Computed values

In experiments on unstrained Fe2O5P (I41/amd), the volume is 11.13 Å³/atom (17 K, diffraction). Calculations on beta-Fe<sub>2</sub>O<sub>5</sub>P (ε<sub>biax</sub> = +1% in the (001) plane) with MACE-MPA-0 (machine-learned potential) yield a volume of 11.8 Å³ per atom.

With PET-OMat-S (machine-learned potential), we obtain for CdMgTe2 (R3m) a volume of 35.4 Å³ per atom.

With SevenNet-l3i5+D3(BJ) (machine-learned potential), we obtain for ordered Hf<sub>0.2</sub>Zr<sub>0.8</sub>O<sub>2</sub> (I4/mmm) (ε<sub>biax</sub> = -1.5% in the (001) plane) a volume of 10.9 Å³ per atom.

With GGA-PBEsol, we obtain for LuNbO4 (P2/c) (-0.75% biaxial strain in the (001) plane) a volume of 11.6 Å³ per atom.

With GGA-PBEsol, we obtain for Sr2HfMnO6 (P4/mmm) (at 20 GPa) (remark: not the ground state) a volume of 11.3 Å³ per atom.

With PET-OMat-S (machine-learned potential), we obtain for O<sub>6</sub>Ti<sub>3</sub>V (Pm) (under uniaxial strain of +2% in the [010] direction) (remark: doubtful: it relaxed to a cell whose proportions differ from the given one's by over 8%) a volume of 11.6 Å³ per atom.

Calculations on Cl<sub>6</sub>Li<sub>5</sub>Na (C2/m) with PET-MAD-S 1.6 (machine-learned potential) yield a volume of 17.7 Å³ per atom.

With GGA-PBEsol, we obtain for Ge<sub>2</sub>LaRu<sub>2</sub> (I4/mmm) a volume of 18.3 Å³ per atom.

With GGA-PBEsol, we obtain for CuPt-ordered GaP<sub>0.5</sub>As<sub>0.5</sub> a volume of 21.3 Å³ per atom.

Calculations on ordered AlP<sub>0.5</sub>As<sub>0.5</sub> (P3m1) with PET-OMat-S (machine-learned potential) yield a volume of 22.2 Å³ per atom.

Calculations on ordered Ba<sub>0.5</sub>Ca<sub>0.5</sub>FBr (R3m) with PBE+D3 yield a volume of 25.6 Å³ per atom.

With r²SCAN+D3(BJ)-ATM, we obtain for MgZnO2 (R3m) (+1.2% biaxial strain in the (0001) plane) a volume of 11.9 Å³ per atom.

In the lab, unstrained CdSe (P63mc) shows a volume of 28.05 Å³/atom (diffraction). With GGA-PBE, we obtain for wurtzite cadmium selenide (ε<sub>biax</sub> = -0.8% in the (11-20) plane) a volume of 29.5 Å³ per atom.

With GGA-PBE, we obtain for GaHg (P2<sub>1</sub>3) (under uniaxial strain of +1% in the [001] direction) a volume of 23.2 Å³ per atom.

In experiments on WP (Pnma) at ambient pressure, the volume is 14.39 Å³/atom (diffraction). Calculations on tungsten phosphide (P-6m2) (at a pressure of 10 GPa) with GGA-PBE yield a volume of 14.1 Å³ per atom.

Calculations on In<sub>2</sub>O<sub>6</sub>W (P4<sub>2</sub>/mnm) (ε<sub>biax</sub> = +2% in the (001) plane) with PET-MAD-S 1.6 (machine-learned potential) yield a volume of 12.6 Å³ per atom.